Formula, Symmetry, System, Method, Remark, Highest-frequency Γ mode without LO–TO splitting [cm⁻¹], lab value
SrSWO6, P3, -, GGA-PBEsol, without LO-TO splitting, 980, -
ordered Sn0.5Ge0.2Si0.3, Imm2, -, GGA-PBEsol, without LO-TO splitting, 395, -
Ta2ZrWC3, R3m, -, GGA-PBEsol, without LO-TO splitting, 680, -
PNO2F6, Cmmm, at 1 GPa, HSE06+D3, without LO-TO splitting, 2609, -
Au2HPS4, P1, "(001) biaxial strain, ε = +1%", GGA-PBEsol, without LO-TO splitting, 2470, -
RbKO, F-43m, -, GGA-PBEsol, without LO-TO splitting, 189, -
RuCoPbO6, P312, at 8 GPa, MACE-MPA-0 (machine-learned potential), without LO-TO splitting, 607, -
ilmenite-type MnNiO3, -, "(0001) biaxial strain, ε = -1%", HSE06, without LO-TO splitting, 709, -
PbHgSe2, R3m, -, rVV10, without LO-TO splitting, 156, -
BaAgCl6, R-3m, -, r²SCAN, without LO-TO splitting, 258, -
Cd2ZnO3, Cc, at 2.5 GPa, r²SCAN, without LO-TO splitting, 536, -
FeC2N2SeS, Cm, -, rVV10, not the ground state; without LO-TO splitting, 2047, -
Hf2Ge, I4/mcm, [110] axis strained uniaxially by +1%, PET-MAD-S 1.6 (machine-learned potential), without LO-TO splitting, 234, -
Ti2Se3, R-3c, "(0001) biaxial strain, ε = -0.5%", MACE-MPA-0 (machine-learned potential), without LO-TO splitting, 201, -
Ca2ZnO3, Cmc21, -, PET-OMat-S (machine-learned potential), without LO-TO splitting, 512, -
HgPbCl6, R-3, -, r²SCAN, without LO-TO splitting, 265, -
BeZn2Se3, P3m1, at 1 GPa, GGA-PBEsol, without LO-TO splitting, 526, "BeZn2Se3 (alloy, F-43m) at ambient pressure: highest zone-centre phonon 466 cm⁻¹ (Raman backscattering)"
HfTiRuPtSb2, Cc, [010] axis strained uniaxially by +1.6%, r²SCAN, without LO-TO splitting, 253, -
TaGa, Cmcm, -, GGA-PBEsol, without LO-TO splitting, 302, -
CdNi2Ga, P4/mmm, -, SevenNet-l3i5 (machine-learned potential), without LO-TO splitting, 218, -
CdSiN2, I-42d, -1.2% biaxial strain in the (001) plane, SOGGA, without LO-TO splitting, 910, -
Co2Si, Fm-3m, -, HSE06, doubtful: the result may have an error that comes from the set-up or the analysis; without LO-TO splitting, 650, -
CdSe, P42/mnm, -, r²SCAN, without LO-TO splitting, 192, -
In3Al2Sb3As2, R3m, -, GGA-PBEsol, without LO-TO splitting, 341, -